Calculated properties

tetragonal EuCo4P3 in P4/mmm, #123, lattice fixed to that of EuCu4P3 / optPBE-vdW / D(E) averaged from about 0.2 eV below to about 0.2 eV above EF: 1.121 states/eV per atom / electron spin polarization in an energy window around EF: 49.00 % / maximum site-projected spin moment: 6.466 Bohr magnetons
tetragonal Mn2GeSe4 in I-42m, #121 / PBEsol+SOC / maximum site-projected spin moment: 3.875 Bohr magnetons / highest atom-resolved orbital moment mL in absolute value: 0.016 Bohr magnetons
Au7Cu in Cmmm / PBEsol / calculated density: 18.30 g/cm³ / nearest-neighbor distance averaged over all atoms: 2.720 Å / unit cell dimension a: 7.285 Å / lattice constant b: 12.31 Å / c-axis lattice parameter: 2.917 Å / ⟨dNN⟩ (Au site, 12-fold coordination): 2.879 Å
trigonal Ga4Al4TeSe7 in P3m1, #156 / PET-MAD-S 1.6+D3(BJ) (machine-learned potential) / bulk modulus K: 30 GPa
orthorhombic Fe3Co3PdNi5 in Pmm2, #25, external pressure of 16 GPa / LDA / D(E) averaged from about 0.4 eV below to about 0.4 eV above EF: 1.025 states/eV per atom / electron spin polarization in an energy window around EF: -26.36 % / maximum site-projected spin moment: 2.633 Bohr magnetons
orthorhombic Cd3STe2 in Imm2, #44, lattice fixed to that of Hg3STe2 / PBEsol / bulk modulus K: 43 GPa
trigonal K2RuF6 in P-3m1, #164 / CHGNet 0.3.0 (machine-learned potential) / c44: 3.09 GPa / isotropic Poisson ratio (VRH): 0.353 / polycrystalline P-wave velocity: 2.869 km/s / shear sound speed (polycrystalline): 1.366 km/s / θD^el: 183.2 K
monoclinic Pt2AuCu2Pd3 in C2/m, #12, uniaxially strained by +3.6% along [010] / SevenNet-l3i5 (machine-learned potential) / average volume per atom: 15 Å3/atom
trigonal SnZnTe2 in P3m1, #156 / B1WC (remark: doubtful) / calculated band gap Eg: 0.6 eV
orthorhombic Mg2Hf2SbAs in Cmcm, #63, ε_biax = -1% in the (001) plane / r2SCAN / largest Mg–ligand distance in the first coordination shell: 3.238 Å / lattice strain perpendicular to the (001) planes: 0.424 %
trigonal LaHBrI in P-3m1, #164 / rev-vdW-DF2 / c33: 26.73 GPa / c44: 7.55 GPa / isotropic Poisson ratio (VRH): 0.236
SiSSe in P21/c, -1% uniaxial strain along [001] / LC-ωPBE / absorption edge at α = 10 μm⁻¹: 9.163 eV / spectral reflectance at 589 nm: 9.246 % / optical constant n at 589 nm: 1.874 / Im(ñ) at 589 nm: 0.000 / optical constant n at 193 nm: 2.074 / Im(ñ) at 193 nm: 0.000
hexagonal RbScS2 in P63/mmc, #194 / SevenNet-l3i5 (machine-learned potential) / average volume per atom: 24 Å3/atom; vs experiment: RbScS2 (R-3m): volume 23.98 Å³/atom (293 K, diffraction)
BeCd5S4Te2 in P3m1 / HSE06 / calculated band gap Eg: 0.7 eV
TiWSi4 in P4/nmm / MACE-MPA-0 (machine-learned potential) (remark: without LO-TO splitting) / highest optical phonon frequency at Γ: 401 cm^-1
tetragonal MnNi12Ag3 in P4/mmm, #123 / PET-OMat-S (machine-learned potential) / formation enthalpy: 0.1 eV atom⁻¹
tetragonal MnCoS2 in P-4m2, #115 / rMGGAC / D(E) averaged from about 0.2 eV below to about 0.2 eV above EF: 0.555 states/eV per atom / mean Fermi speed: 2.389 10⁵ m/s
hexagonal SrO in P63/mmc, #194 / r2SCAN+SOC / hole eff. mass (directional harmonic avg.): 0.842 m0
tetragonal AuH4WNTe4 in I-4, #82 / MACE-MPA-0+D3(BJ) (machine-learned potential) (remark: without LO-TO splitting) / highest optical phonon frequency at Γ: 3164 cm^-1
Ca2VInAl2S8 in P-42m / PBEsol / c44: 9.96 GPa / maximum site-projected spin moment: 1.717 Bohr magnetons / isotropic Poisson ratio (VRH): 0.313 / polycrystalline P-wave velocity: 4.651 km/s / shear sound speed (polycrystalline): 2.426 km/s / θD^el: 288.1 K
monoclinic Ca2ZnSb2 in C2/m, #12 / N12 / D(E) averaged from about 0.2 eV below to about 0.2 eV above EF: 0.218 states/eV per atom
trigonal Cr4ZrSe8 in P-3m1, #164, ε_biax = +2.25% in the (0001) plane / OFR2 / magnetic moment per atom: 0.9 μ_B/atom
orthorhombic SnPb2TeO4Br2 in Amm2, #38 / r2SCAN+SOC / average volume per atom: 20 Å3/atom
hexagonal NbRuCo in P63/mmc, #194 / r2SCAN / D(E) averaged from about 0.2 eV below to about 0.2 eV above EF: 0.683 states/eV per atom / Hill shear modulus: 108.9 GPa / VRH-averaged elastic modulus E: 287.2 GPa / c11: 452.6 GPa / c12: 187.5 GPa / c13: 161.9 GPa
O3-NaScO2 in R-3m / evGW@r2SCAN / calculated band gap Eg: 7.8 eV
tetragonal MoIr5Si4 in P4/mmm, #123 / PBEsol / calculated band gap Eg: 0.0 eV
tetragonal Sc5RhZn4 in P4/mmm, #123 / TM (remark: doubtful: it includes the strain energy of another functional's geometry) / formation enthalpy: -0.5 eV atom⁻¹
orthorhombic SrTaNO2 in Pmc21, #26, uniaxially strained by -1% along [010] / PBEsol (remark: doubtful) / hole eff. mass (directional harmonic avg.): 0.729 m0
Zr3PdSi3 in C2/m, +3% biaxial strain in the (001) plane / PBEsol / average volume per atom: 18 Å3/atom
trigonal MnPbTeO6 in P312, #149 / revTPSS (remark: not the ground state) / magnetic moment per atom: 0.3 μ_B/atom
cubic Y3SnN in Pm-3m, #221 / PBEsol / min. optical phonon freq. at Γ (imag. as negative): 115.0 cm^-1
alpha-cristobalite GeO2 in P41212, #92 / optB86b-vdW / average volume per atom: 14 Å3/atom; vs experiment: GeO2 (P42/mnm): volume 9.22 Å³/atom (diffraction)